Calculated properties

Formula  Symmetry  Case  expt.  Method  Remark  Volume [Å³/atom]
Pb<sub>2</sub>BiVO<sub>6</sub>  P4/mmm, No. 123  -  Pb2BiVO6 (Pc): volume 16.36 Å³/atom (diffraction)  MACE-MPA-0 (machine-learned potential)  not the ground state  15
MgZnSe<sub>2</sub>  Fd-3m, No. 227  -  -  PBEsol  -  19
CsPt2Se3  R-3m  -  -  PBEsol  -  28
bilayer manganite Sr<sub>2</sub>NdMn<sub>2</sub>O<sub>7</sub>  -  -  -  PBE+U  -  13
TiW<sub>4</sub>  Fmmm, No. 69  -  -  PET-OMat-S (machine-learned potential)  -  16
Ta<sub>2</sub>NbVC<sub>2</sub>  P3m1, No. 156  -  -  PBE  -  13
Nd<sub>2</sub>NiO<sub>4</sub>  Fmmm, No. 69  at 10 GPa  Nd2NiO4 (Cmce) at ambient pressure: volume 13.04 Å³/atom (diffraction)  CHGNet 0.3.0 (machine-learned potential)  -  12
WMoGe<sub>2</sub>Si<sub>2</sub>  Cm, No. 8  -  -  PET-OMAD-S (machine-learned potential)  -  14
aluminum antimonide  F-43m, No. 216  +1% biaxial strain in the (001) plane  unstrained AlSb (F-43m): volume 28.86 Å³/atom (diffraction)  PBE  -  31
hcp lutetium  -  -  volume 29.50 Å³/atom (diffraction)  RPBE  -  31
Ga<sub>4</sub>P<sub>3</sub>Sb  Amm2, No. 38  -  -  GFN1-xTB (tight binding)  -  24
InAlO<sub>3</sub>  R3c, No. 161  -1% biaxial strain in the (0001) plane  -  PBEsol  -  10